Computed values

HSE06 predicts that a sodium substitutional on tin (Na_Sn) in α-PbO2-type SnO2 (#60) (substitution level 1/8) has a calculated widest gap near the Fermi level of 0.958 eV, a net spin moment of the cell of 3 μB and a largest spin moment on one atom of 0.815 μB. As measured, SnO2 (Pbcn) has a band gap of 3.74 eV (film, optical transmission).
r²SCAN+D4 gives the neutral carbon interstitial (C_i) in SrZnBi2 (#139) (supercell size: 32 atoms) a density of states within about 0.4 eV of the Fermi level of 0.236 states/eV per atom.
HSEsol gives a two-dimensional structure of InSbSeTe2 (#166) (1-layer) (remark: doubtful) an electron affinity of 4.80 eV.
HISS gives a (100)-oriented surface of MnCo5Ga2 (#139) (10.0 Å thick layer) a calculated band gap of 0.00 eV.